{"formula": "tetragonal tungsten triselenide", "sg": "P4/nmm", "xc": "PBE", "remark": "doubtful", "density of states N(E) averaged over approximately E_F ± 0.2 eV [states/eV per atom]": 0.311}
{"formula": "hexagonal BiVP2Br2", "sg": "P-6m2", "xc": "vdW-DF2", "density of states N(E) averaged over approximately E_F ± 0.2 eV [states/eV per atom]": 0.543}
{"formula": "orthorhombic K2AgSbS4", "sg": "Fddd", "xc": "r2SCAN", "volumetric mass density [g/cm^3]": 3.123, "mean nearest-neighbor separation [Å]": 2.626, "unit-cell edge length a [Å]": 6.390, "b lattice parameter [Å]": 13.45, "c [Å]": 21.58, "average distance from the Sb site to its 4 nearest neighbors [Å]": 2.349}
{"formula": "hexagonal boron nitride", "xc": "LDA", "mean atomic volume [Å³ per atom]": 9, "experimental value": "volume = 9.04 Å³/atom (diffraction)"}
{"formula": "cubic ordered Al0.75In0.25N", "sg": "P-43m", "xc": "PET-OMat-S (machine-learned potential)", "mean atomic volume [Å³ per atom]": 12}
{"formula": "orthorhombic AsTaSe4", "sg": "Cmmm", "xc": "PBE", "lowest optical-branch frequency at the BZ center (negative for an imaginary mode) [cm⁻¹]": -95.73}
{"formula": "SnCdSSe", "case": "sheet", "xc": "SCAN", "remark": "doubtful", "E_vac − E_VBM [eV]": 4.3}
{"formula": "IrAgCdSn", "sg": "P21", "case": "+1.6% biaxial strain in the (100) plane", "xc": "PET-OMAD-S (machine-learned potential)", "mean atomic volume [Å³ per atom]": 19}
{"formula": "trigonal ordered HgSe0.5Te0.5", "sg": "P3m1", "case": "+1% [11-20] uniaxial strain", "xc": "PBEsol", "mean transverse strain ε_trans [%]": -0.367}
{"formula": "cubic PbSrRu2O6", "sg": "Fm-3m", "case": "with the lattice vectors of BaSrRu2O6", "xc": "LAK", "remark": "doubtful: the cells may be in different spin or electronic states, so their differences needn't come from the stated change", "magnetic moment per atom [μB per atom]": 0.5}
{"formula": "PtTe", "sg": "R-3m", "case": "-2.4% biaxial strain in the (10-10) plane", "xc": "r2SCAN+D3(BJ)", "mean atomic volume [Å³ per atom]": 22, "experimental value": "unstrained PtTe (R-3m): volume = 22.65 Å³/atom (diffraction)"}
{"formula": "orthorhombic Ti3Mn3InSb", "sg": "Amm2", "case": "(001) biaxial strain, ε = +2.4%", "xc": "AM05", "remark": "doubtful", "magnetic moment per atom [μB per atom]": 0.6}
{"formula": "Ti3MoSi4", "sg": "Pm", "xc": "PET-OMat-S (machine-learned potential)", "mean atomic volume [Å³ per atom]": 15}
{"formula": "tetragonal MoPd2NiGe2", "sg": "P-4m2", "xc": "PBE", "volumetric mass density [g/cm^3]": 9.369, "mean nearest-neighbor separation [Å]": 2.510, "unit-cell edge length a [Å]": 3.650, "c [Å]": 6.820, "average distance from the Mo site to its 8 nearest neighbors [Å]": 2.569}
{"formula": "nickel", "case": "↑↓↑↓ spin stacking of (111) planes", "xc": "PBEsol", "remark": "doubtful", "density of states N(E) averaged over approximately E_F ± 0.4 eV [states/eV per atom]": 2.081}
{"formula": "hexagonal CoPd", "sg": "P-6m2", "xc": "r2SCAN", "remark": "doubtful: it includes the strain energy of another functional's geometry", "formation energy [eV per atom]": 0.1}
{"formula": "gallium(III) arsenide", "xc": "GFN1-xTB (tight binding)", "Vickers hardness H_V from an empirical formula [GPa]": 4.415, "polycrystalline longitudinal sound velocity [km s⁻¹]": 4.363, "transverse elastic wave velocity in the polycrystal [km s⁻¹]": 2.421, "Debye temperature derived from elastic moduli [K]": 278.0, "experimental value": "Knoop hardness = 7.35 GPa (Knoop microindentation), longitudinal speed of sound = 5.15 km/s (acoustic velocity for backward Brillouin scattering), transverse speed of sound = 3.35 km/s (300 K), Debye temperature = 360 K (effective value at 300 K)"}
{"formula": "huntite-type LaFe3B4O12", "case": "(0001) biaxial strain, ε = -0.75%", "xc": "rSCAN", "remark": "not the ground state", "calculated energy gap [eV]": 1.5}
{"formula": "rhombohedral NbPC", "sg": "R-3m", "xc": "LDA", "remark": "doubtful: it includes the strain energy of another functional's geometry", "formation energy [eV per atom]": 0.4}
{"formula": "monoclinic B2PAs", "sg": "Pm", "xc": "r2SCAN", "unit-cell edge length a [Å]": 5.708, "b lattice parameter [Å]": 3.295, "c [Å]": 8.071, "volumetric mass density [g/cm^3]": 4.185, "mean nearest-neighbor separation [Å]": 1.990, "conventional unit cell angle β [degrees]": 90.01}
{"formula": "rhombohedral ordered Sn0.2Ge0.4Si0.4", "sg": "R3m", "xc": "GFN1-xTB (tight binding)", "elastic stiffness c44 [GPa]": 23.96, "Poisson's ratio (Hill)": 0.325, "Vickers hardness H_V from an empirical formula [GPa]": 4.085, "polycrystalline longitudinal sound velocity [km s⁻¹]": 4.941, "transverse elastic wave velocity in the polycrystal [km s⁻¹]": 2.518, "Debye temperature derived from elastic moduli [K]": 287.6}
{"formula": "CeLaTe6", "case": "two-dimensional crystal, biaxial in-plane strain ε = -1%", "xc": "PBEsol", "remark": "doubtful", "density of states N(E) averaged over approximately E_F ± 0.2 eV [states/eV per atom]": 0.724, "spin polarisation of the electronic states near the Fermi level [%]": 64.64, "maximum local spin moment [μB]": 0.588}
{"formula": "monoclinic MnFeGa2F10", "sg": "C2/m", "case": "(001) biaxial strain, ε = +3%", "xc": "LDA", "magnetic moment per atom [μB per atom]": 0.6}
{"formula": "gallium(II) selenide", "case": "two-dimensional crystal", "xc": "r2SCAN+D3(BJ)-ATM", "E_vac − E_VBM [eV]": 6.0}
{"formula": "orthorhombic WMoCSi", "sg": "Pmm2", "xc": "PBE", "transverse elastic wave velocity in the polycrystal [km s⁻¹]": 3.296, "Debye temperature derived from elastic moduli [K]": 466.5}
{"formula": "rhombohedral bismuth manganite", "sg": "R3m", "xc": "PBE", "formation energy [eV per atom]": -1.4}
{"formula": "In3B2P2As3", "sg": "R3m", "xc": "MACE-MPA-0 (machine-learned potential)", "lowest optical-branch frequency at the BZ center (negative for an imaginary mode) [cm⁻¹]": 26.56}
{"formula": "ferroelectric lithium tantalate", "case": "biaxially strained by +2.4% in the (11-20) plane, cell otherwise fixed", "xc": "HSE06@PBE", "calculated energy gap [eV]": 5.4, "experimental value": "unstrained LiTaO3 (R3c): band gap = 4.7 eV"}
{"formula": "trigonal SnSi2", "sg": "P-3m1", "case": "with the lattice vectors of GeSi2", "xc": "PBE", "density of states N(E) averaged over approximately E_F ± 0.2 eV [states/eV per atom]": 0.065, "VRH shear modulus G [GPa]": 34.06, "Hill-averaged Young's modulus [GPa]": 93.40, "elastic stiffness c11 [GPa]": 173.7, "elastic stiffness c12 [GPa]": 101.7, "elastic stiffness c13 [GPa]": 83.53}
{"formula": "hexagonal CdIn2GeO6", "sg": "P-6m2", "case": "under 15 GPa", "xc": "PBE+D3(BJ)", "density of states N(E) averaged over approximately E_F ± 0.2 eV [states/eV per atom]": 0.083}
{"formula": "ZnSiO3", "sg": "R32", "xc": "LDA", "lowest optical-branch frequency at the BZ center (negative for an imaginary mode) [cm⁻¹]": 94.50}
{"formula": "cubic ordered CdSe0.25S0.75", "sg": "Pm-3m", "xc": "PET-MAD-S 1.6 (machine-learned potential)", "mean atomic volume [Å³ per atom]": 21}